MgCd2ZnO4 (space group No. 156), under biaxial strain of -2.4% in the (10-10) plane
functional: GGA-PBEsol
remark: doubtful: the gap is so narrow that the bands may be crossed or inverted
calculated band-gap energy: 0.05 eV

SiGe2N4 (space group No. 11), under biaxial strain of +3% in the (010) plane
functional: HSE06@PBE
calculated band-gap energy: 3.64 eV

In2GaScN4 (space group No. 6)
functional: HSE06
calculated band-gap energy: 2.03 eV

TiHf2S4Se2 (space group No. 164)
functional: HSEsol
calculated band-gap energy: 0.55 eV

GaAlO3 (space group No. 148), external pressure of 1.5 GPa
functional: GGA-PBEsol
calculated band-gap energy: 4.10 eV
experiment: GaAlO3 (alloy, R-3c): band gap = 6.45 eV (film, XPS energy-loss onset)

ordered Al0.25Ga0.75P (space group No. 215), in the AlIn3P4 lattice
functional: PBE0
calculated band-gap energy: 2.41 eV

ordered GaSe0.75S0.25 (space group No. 6)
functional: PBE0@PBE
calculated band-gap energy: 2.42 eV

ScB2N3 (space group No. 12)
functional: rev-vdW-DF2
remark: doubtful: the cells may differ in a second way, such as a distortion that only some of them made, so their differences needn't come from the stated change
calculated band-gap energy: 1.44 eV

rock-salt PbTe (space group Fm-3m)
functional: HSE06
calculated band-gap energy: 1.09 eV
experiment: band gap = 0.29 eV (powder, diffuse reflectance)

Mo2S3Te (space group P3m1), P3m1 order with 14% unlike pairs
functional: HSE06@PBE
calculated band-gap energy: 0.89 eV

thallium gallium telluride (TlGaTe2), two-dimensional crystal
functional: HSE06@PBE
calculated band-gap energy: 1.27 eV

ordered Sn0.125Si0.875 (space group No. 6)
functional: r2SCAN+SOC
remark: doubtful: the gap is so narrow that the bands may be crossed or inverted
calculated band-gap energy: 0.12 eV